Computed values

DFT-PBEsol gives tetragonal TiNbCo<sub>4</sub>Ag<sub>2</sub> (#115) an atomic volume of 12.9 Å³/atom. optB88-vdW gives orthorhombic Ti<sub>2</sub>CuAl (#47) (+3% (001) biaxial strain) an atomic volume of 15.8 Å³/atom. DFT-r2SCAN predicts that rhombohedral In<sub>3</sub>Al<sub>4</sub>AsBi<sub>6</sub> (#160) has an atomic volume of 33.4 Å³/atom. HSE06+D3 gives LiH3O2 (C2/m) (-0.75% biaxial strain in the (001) plane) an atomic volume of 7.2 Å³/atom. As measured, unstrained LiH3O2 (C2/m) has a volume of 7.59 Å³/atom (diffraction). MACE-MPA-0 (machine-learned potential) gives wurtzite-kesterite Ag<sub>2</sub>ZnSiS<sub>4</sub> (+1.5% strain applied along the [001] axis) an atomic volume of 21.6 Å³/atom. SevenNet-l3i5 (machine-learned potential) gives trigonal ordered Hf<sub>0.5</sub>Ti<sub>1.5</sub>Sn (#164) an atomic volume of 19.4 Å³/atom. DFT-PBEsol predicts that CuIr7 (Fm-3m) has an atomic volume of 13.8 Å³/atom. DFT-PBEsol predicts that WAgCoCu (F-43m) has an atomic volume of 13.5 Å³/atom.